Crystal; Space group; System; observed; Method; Volume [Å³/atom]
Ta3Au; Cmmm; -; Ta3Au (Pm-3n): volume 17.78 Å³/atom (diffraction); r2SCAN; 17.7
cubic beryllium telluride; F-43m, #216; -; -; rMS-RPBEl; 23.0
orthorhombic RhB2; Pmmn, #59; -; -; PET-OMAD-S (machine-learned potential); 9.0
CdHgTe2; Pmm2; -; -; Stillinger-Weber (force field); 33.8
monoclinic palladium diselenide; P21/c, #14; -1% isotropic strain within the (001) plane; unstrained PdSe2 (Pbca): volume 21.20 Å³/atom (diffraction); r2SCAN+rVV10; 21.8
cubic TiRhP; F-43m, #216; -; -; r2SCAN; 15.7
cubic Ta2WMo; F-43m, #216; -; -; HSE06; 16.5
trigonal Sn3S4Te2; P-3m1, #164; -; -; r2SCAN+rVV10; 26.1